First-principles data

brannerite-type MgV2O6 / NEVPT2 / Ni²⁺ ³A_2 → ³T_2 transition energy: 0.94 eV / Ni²⁺ ³A_2 → ³T_1(F) transition energy: 1.63 eV / Ni²⁺ ³A_2 → ³T_1(P) transition energy: 3.27 eV
Au (space group Pm-3n) / r2SCAN+rVV10 / atomic volume: 17.8 A^3/atom [expt.: Au (Fm-3m): volume 16.88 Å³/atom (293 K, diffraction)]